At the SevenNet-l3i5 (machine-learned potential) level, Sn3SiC4 [P-43m] shows a bulk modulus of 133 GPa. According to PET-OMat-S (machine-learned potential), Cd6Se5Te [P3m1] has an elastic constant C44 of 13.18 GPa, a Poisson's ratio (Hill) of 0.341, an isotropic aggregate V_P of 3.394 km s⁻¹, a transverse acoustic velocity v_T in polycrystalline form of 1.669 km s⁻¹ and an elastic Debye temperature θ_D of 177.8 K. According to r2SCAN, Al3InN6Sc2 [Cm] (biaxially strained by -3% in the (001) plane) has a reciprocal of the direction-averaged inverse hole effective mass of 0.883 m_e, an elastic strain energy of 26.43 meV/atom and a mean in-plane stress (negative in compression) of -13.39 GPa. According to PBEsol, N2TaZr [P-6] has a theoretical density of 10.28 g/cm³, a mean NN distance of 2.098 Å, a cell length a of 5.306 Å, a unit cell dimension c of 5.964 Å and an average distance from the Zr site to its 6 nearest neighbors of 2.242 Å. At the PBE level, Br12Cs4InNb [R-3m] (+1.6% strain along [11-20], no Poisson relaxation) (remark: doubtful) shows a reciprocal of the direction-averaged inverse hole effective mass of 2.291 m_e. According to PET-OMat-S (machine-learned potential), O5TiW [Pmn21] (biaxially strained by -0.5% in the (010) plane) has a volume of 13.5 A^3/atom. According to PBE+D3, thortveitite-type Ge2In2O7 (+2.4% uniaxial strain parallel to [001]) has a m_e* of 0.23 m_e. According to PBE+U, F6NaNiSn [P321] has a net magnetization of 0.15 Bohr magnetons per atom. According to LDA, MnNiP [Pnma] has a volume of 10.6 A^3/atom. According to optB88-vdW, PdNi3Ge4 [Pm] (+3% uniaxial strain along [010]) has an electronic density of states near the Fermi level (within about 0.2 eV) of 0.341 states/eV per atom. At the PBE level, fcc Pd shows an electronic density of states near the Fermi level (within about 0.2 eV) of 2.235 states/eV per atom, a mean Fermi speed of 2.741 10⁵ m/s, a Hill-averaged shear modulus G_H of 42.60 GPa, an aggregate Young's modulus Y (VRH) of 117.8 GPa, an elastic constant C11 of 199.3 GPa and an elastic constant C12 of 152.0 GPa. Experiment gives Pd (Fm-3m) a shear modulus of 43 GPa (polycrystal, coarse-grained, fully dense), a Young's modulus of 121 GPa, a C11 of 227.1 GPa (cubic, single crystal) and a C12 of 176.04 GPa (single crystal, 300 K). At the MACE-MPA-0 (machine-learned potential) level, La2ZrTiO7 [Cmc21] (-2% uniaxial strain along [100]) shows a volume of 14.1 A^3/atom. At the PBEsol level, calcite-type BO3V [R-3c] shows a net magnetization of 0.40 Bohr magnetons per atom. As measured, it has a saturation moment per atom of 0.362 μB (single crystal, static magnetisation). At the LDA level, Se [P3121] (+1.5% uniaxial strain parallel to [0001]) shows an elastic strain energy of 1.208 meV/atom and an applied uniaxial stress (σ > 0 for tension) of 1.107 GPa. According to SevenNet-0 (machine-learned potential), BiHgMg [F-43m] has a bulk modulus of 45 GPa. At the r2SCAN level, an isolated sheet of Sb2SeTe2 (remark: doubtful) shows an IP of 5.10 eV.